Calculated properties

Task: estimate the GFN1-xTB (tight binding) result for beta-AgI [P63mc].
Answer: modulus of rigidity (Hill average) 9.39 GPa, Young's modulus (Voigt–Reuss–Hill average) 26.20 GPa, c11 54.38 GPa, c12 36.11 GPa and c13 33.13 GPa
When AgI (P63mc) is measured, the shear modulus is 4.4 GPa (β), the Young's modulus is 12 GPa (β), the C11 is 29.3 GPa (β, single crystal, 298 K, constant electric field), the C12 is 21.3 GPa (wurtzite, 298 K) and the C13 is 19.6 GPa (β, single crystal, 298 K, constant electric field).

Task: estimate the CHGNet 0.3.0 (machine-learned potential) result for TeMoO₆ [P4/mmm, tetragonal].
Answer: modulus of rigidity (Hill average) 94.48 GPa, Young's modulus (Voigt–Reuss–Hill average) 238.9 GPa, c11 291.8 GPa, c12 186.7 GPa, c13 27.55 GPa and c33 452.9 GPa

Task: estimate the GGA-PBE result for Sr2ZrSnO6 [P4/mmm].
Answer: modulus of rigidity (Hill average) 88.22 GPa, Young's modulus (Voigt–Reuss–Hill average) 220.7 GPa, c11 291.3 GPa, c12 73.40 GPa and c13 75.70 GPa

Q: What does GGA-PBEsol give for CsBaI3 [Pm-3m]?
A: The modulus of rigidity (Hill average) is 4.67 GPa, the Young's modulus (Voigt–Reuss–Hill average) is 12.50 GPa, the c11 is 33.21 GPa, the c12 is 2.71 GPa and the c44 is 1.50 GPa.

Task: estimate the GGA-PBE result for TiSiO₄ (titanium orthosilicate) [Pmma, orthorhombic].
Answer: modulus of rigidity (Hill average) 26.35 GPa, Young's modulus (Voigt–Reuss–Hill average) 73.33 GPa, ν_VRH 0.391, longitudinal sound velocity vl (polycrystalline) 8.899 km/s and transverse elastic wave velocity in the polycrystal 3.761 km/s

Q: What does GGA-PBE give for MgCl₂ (magnesium dichloride) [I-42d, tetragonal]?
A: The modulus of rigidity (Hill average) is 2.64 GPa, the Young's modulus (Voigt–Reuss–Hill average) is 6.52 GPa, the c11 is 7.41 GPa, the c12 is -0.03 GPa and the c13 is 4.32 GPa.

Task: estimate the EAM (force field) result for Fe₆PtPd [P4/mmm, tetragonal].
Answer: modulus of rigidity (Hill average) 42.80 GPa, Young's modulus (Voigt–Reuss–Hill average) 117.1 GPa, c11 169.0 GPa, c12 137.0 GPa, c13 138.4 GPa and c33 167.7 GPa

Q: What does PET-OMat-S (machine-learned potential) give for YPtAl [P-62m, hexagonal]?
A: The modulus of rigidity (Hill average) is 34.46 GPa, the Young's modulus (Voigt–Reuss–Hill average) is 93.30 GPa, the c11 is 141.5 GPa, the c12 is 73.45 GPa, the c13 is 98.43 GPa and the c33 is 137.8 GPa.

Task: estimate the PET-OMat-S (machine-learned potential) result for GaAl₅P₃As₃ [Cm, monoclinic].
Answer: modulus of rigidity (Hill average) 42.97 GPa, Young's modulus (Voigt–Reuss–Hill average) 107.7 GPa, ν_VRH 0.253, empirically estimated Vickers hardness 6.488 GPa, longitudinal sound velocity vl (polycrystalline) 6.310 km/s and transverse elastic wave velocity in the polycrystal 3.630 km/s

Q: What does spline MEAM (force field) give for Ti (titanium) [P6/mmm, hexagonal]?
A: The modulus of rigidity (Hill average) is 48.93 GPa, the Young's modulus (Voigt–Reuss–Hill average) is 128.0 GPa, the energy with respect to the hexagonal close-packed structure is -4.91 meV atom⁻¹, the ν_VRH is 0.308, the longitudinal sound velocity vl (polycrystalline) is 6.181 km/s and the transverse elastic wave velocity in the polycrystal is 3.258 km/s.
Measurements on it find a shear modulus of 60 GPa (polycrystal, resonant ultrasound) and a Young's modulus of 152 GPa (polycrystal, resonant ultrasound). Measurements on Ti (P63/mmc) find a Poisson's ratio of 0.31 (polycrystal, 298 K, typical value, isotropic), a longitudinal speed of sound of 6.1 km/s (isotropic) and a transverse speed of sound of 3125 m/s (298 K).

Q: What does SevenNet-0 (machine-learned potential) give for Hf₃ZrN₄ [Cmmm, orthorhombic]?
A: The modulus of rigidity (Hill average) is 93.66 GPa, the Young's modulus (Voigt–Reuss–Hill average) is 252.3 GPa, the ν_VRH is 0.347, the longitudinal sound velocity vl (polycrystalline) is 5.780 km/s, the transverse elastic wave velocity in the polycrystal is 2.798 km/s and the Debye temperature from elastic constants is 410.7 K.

Q: What does GGA-PBEsol give for InGaAlSb₃ [P3m1, trigonal]?
A: The modulus of rigidity (Hill average) is 24.60 GPa, the Young's modulus (Voigt–Reuss–Hill average) is 63.10 GPa, the c11 is 83.87 GPa, the c12 is 34.78 GPa, the c13 is 24.51 GPa and the c33 is 99.61 GPa.

Q: What does PET-MAD-S 1.6+D3(BJ) (machine-learned potential) give for InGa₃Se₄ [P3m1, trigonal]?
A: The modulus of rigidity (Hill average) is 18.19 GPa, the Young's modulus (Voigt–Reuss–Hill average) is 45.74 GPa, the c11 is 89.91 GPa, the c12 is 25.94 GPa, the c13 is 11.24 GPa and the c33 is 37.09 GPa.

Task: estimate the MACE-MPA-0 (machine-learned potential) result for AlBNP [P3m1].
Answer: modulus of rigidity (Hill average) 72.37 GPa, Young's modulus (Voigt–Reuss–Hill average) 182.6 GPa, c11 240.9 GPa, c12 83.77 GPa, c13 58.85 GPa and c33 262.6 GPa

Q: What does PET-OMat-S (machine-learned potential) give for HfTi₄V₂N₇ [R3m, rhombohedral]?
A: The modulus of rigidity (Hill average) is 147.3 GPa, the Young's modulus (Voigt–Reuss–Hill average) is 371.8 GPa, the c11 is 438.5 GPa, the c12 is 152.7 GPa, the c13 is 182.6 GPa and the c33 is 428.2 GPa.

Task: estimate the MACE-MPA-0 (machine-learned potential) result for Mg₆CdZnO₈ [C2/m, monoclinic].
Answer: modulus of rigidity (Hill average) 82.89 GPa, Young's modulus (Voigt–Reuss–Hill average) 209.3 GPa, ν_VRH 0.263, longitudinal sound velocity vl (polycrystalline) 7.490 km/s, transverse elastic wave velocity in the polycrystal 4.250 km/s and Debye temperature from elastic constants 648.4 K

Q: What does PBE+D3(BJ) give for HfTiN2Cl2 [Pmm2]?
A: The modulus of rigidity (Hill average) is 34.31 GPa, the Young's modulus (Voigt–Reuss–Hill average) is 82.39 GPa and the ν_VRH is 0.201.

Q: What does Stillinger-Weber (force field) give for Hg₂Cd₃S₂Se₃ [R3m, rhombohedral]?
A: The modulus of rigidity (Hill average) is 28.48 GPa, the Young's modulus (Voigt–Reuss–Hill average) is 73.30 GPa, the c11 is 98.75 GPa, the c12 is 38.12 GPa, the c13 is 35.20 GPa and the c33 is 101.8 GPa.

Task: estimate the PET-OMat-S (machine-learned potential) result for Mg₃Se₂Te [P-3m1, trigonal].
Answer: modulus of rigidity (Hill average) 35.91 GPa, Young's modulus (Voigt–Reuss–Hill average) 88.58 GPa, c11 102.6 GPa, c12 30.43 GPa, c13 32.39 GPa and c33 102.3 GPa

Task: estimate the MACE-MPA-0 (machine-learned potential) result for SrSeS [Cc].
Answer: modulus of rigidity (Hill average) 14.03 GPa and Young's modulus (Voigt–Reuss–Hill average) 37.19 GPa

Task: estimate the MACE-MPA-0 (machine-learned potential) result for TaNb2C3 [Cmmm].
Answer: modulus of rigidity (Hill average) 192.4 GPa and Young's modulus (Voigt–Reuss–Hill average) 488.4 GPa

Q: What does CHGNet 0.3.0 (machine-learned potential) give for 2H-zinc(II) selenide?
A: The modulus of rigidity (Hill average) is 17.42 GPa, the Young's modulus (Voigt–Reuss–Hill average) is 46.41 GPa, the c11 is 71.93 GPa, the c12 is 40.15 GPa, the c13 is 28.73 GPa and the c33 is 76.75 GPa.
Experimentally, ZnSe (F-43m) has a shear modulus of 29.1 GPa. Experimentally, ZnSe (cubic, F-43m) has a Young's modulus of 67.2 GPa.

Q: What does PBE+SOC give for rock-salt barium monoxide [Fm-3m, cubic]?
A: The modulus of rigidity (Hill average) is 39.50 GPa, the Young's modulus (Voigt–Reuss–Hill average) is 99.90 GPa, the c11 is 125.9 GPa, the c12 is 43.10 GPa, the c44 is 38.30 GPa and the ν_VRH is 0.265.
In experiments on it, the shear modulus is 36.7 GPa, the C11 is 125.7 GPa (single crystal, 293 K, ultrasonic), the C12 is 48.1 GPa (single crystal, 293 K, ultrasonic), the C44 is 34 GPa (single crystal, single-crystal ultrasonics) and the Poisson's ratio is 0.256 (rock salt, single crystal, 298 K, Hill average from single-crystal constants, ultrasonic pulse).

Task: estimate the PET-OMat-S (machine-learned potential) result for Nb₅Mo₃ [R32, rhombohedral].
Answer: modulus of rigidity (Hill average) 49.24 GPa, Young's modulus (Voigt–Reuss–Hill average) 136.5 GPa, c11 261.1 GPa, c12 160.0 GPa, c13 177.4 GPa and c33 242.2 GPa